B2NP in R3m, #160
functional: GGA-PBEsol
remark: without LO-TO splitting
ω_max(Γ): 985 cm⁻¹

Ni4Mn3Al in Im-3m
functional: GGA-PBE
remark: doubtful: it includes the strain energy of another functional's geometry
ΔHf: -0.3 eV per atom

wurtzite AlN in P63mc
functional: GW (G0W0 from PBE)
calculated Eg: 5.8 eV
expt.: band gap = 6.2 eV (wurtzite, 298 K)

VAsCl in Amm2, -0.8% uniaxial strain along [001]
functional: PBE+D3(BJ)
unit-cell parameter a: 13.25 Å
b-axis length: 3.117 Å
c lattice constant: 5.107 Å
theoretical density: 5.080 g/cm^3
average nearest-neighbor distance ⟨dNN⟩: 2.470 Å
distance from chlorine to the closest atom in its first coordination shell: 2.369 Å

Mg5ZnS6 in C2/m
functional: GLLB-SC
calculated Eg: 3.4 eV

GdNaO2 in I4_1/amd, #141, biaxially strained by +3% in the (001) plane
functional: PET-OMat-S (machine-learned potential)
remark: without LO-TO splitting
ω_max(Γ): 406 cm⁻¹

cubic aluminum arsenide, +1.5% uniaxial strain parallel to [111]
functional: GGA-PBEsol
minimum optical phonon frequency ω_min at the Γ point (imaginary modes negative): 347.1 cm⁻¹

ZrFePd in Imma
functional: PET-OMat-S (machine-learned potential)
volume: 16 Å³ per atom

Ga2AgLi in Fm-3m, #225, in the LiPdGa2 lattice
functional: DFT-LDA
electronic density of states near the Fermi level (within about 0.2 eV): 0.261 states/eV per atom
⟨vF⟩: 11.38 10⁵ m/s

Os2KS6 in Fd-3m, #227
functional: GGA-PBE
electronic density of states near the Fermi level (within about 0.4 eV): 0.925 states/eV per atom

RuCu2Ti3 in Pmmn, #59
functional: MACE-MPA-0 (machine-learned potential)
ΔHf: -0.2 eV per atom

hcp Ir in P63/mmc
functional: PET-OMat-S (machine-learned potential)
volume: 15 Å³ per atom
expt.: Ir (Fm-3m): volume = 14.15 Å³/atom (diffraction)

half-Heusler titanium nickel tin
functional: GGA-PBEsol
ΔHf: -0.6 eV per atom

GaAuTe2 in P-3m1, #164
functional: r²SCAN
theoretical density: 8.702 g/cm^3
average nearest-neighbor distance ⟨dNN⟩: 2.913 Å
unit-cell parameter a: 4.054 Å
c lattice constant: 6.995 Å
average distance from the Ga site to its 6 nearest neighbors: 2.940 Å

SnPdAg2 in Pm, #6, +0.8% uniaxial strain parallel to [100]
functional: GGA-PBE
unit-cell parameter a: 5.276 Å
b-axis length: 4.751 Å
c lattice constant: 5.855 Å
theoretical density: 9.981 g/cm^3
average nearest-neighbor distance ⟨dNN⟩: 2.843 Å
distance from silver to the closest atom in its first coordination shell: 2.870 Å

NiFe2B3 in Cmcm, #63
functional: GGA-PBE
volume: 8 Å³ per atom

ZnIn2S4 (indium zinc sulfide) in I-4, #82
functional: r²SCAN
CBM effective mass: 0.22 m_0

FeSi-type osmium monosilicide
functional: HSE06@PBE
calculated Eg: 1.0 eV
expt.: band gap = 0.34 eV (cubic)

Co4NbTa in F-43m, #216
functional: DFT-LDA
net spin moment: 0.0 μB per atom

Mg2Cd2SeTe3 in Fmm2, +2.4% biaxial strain in the (001) plane
functional: WC
calculated Eg: 1.2 eV

GaPSe4 in I-4
functional: revPBE+D3(BJ)
remark: doubtful: it relaxed to a cell whose proportions differ from the given one's by over 8%
calculated lowest direct band-gap energy E_dir: 1.708 eV

WVO4 in Cmmm
functional: GGA-PBE
electronic density of states near the Fermi level (within about 0.2 eV): 0.425 states/eV per atom
degree of spin polarisation around EF: 64.87 %
highest spin moment of any atom: 1.666 μ_B

tetragonal WO3 in P4/ncc
functional: revTPSS
remark: doubtful
orientationally averaged effective hole mass (harmonic average): 1.784 m_0

CrTiCN in Cm
functional: GGA-PBE
net spin moment: 0.0 μB per atom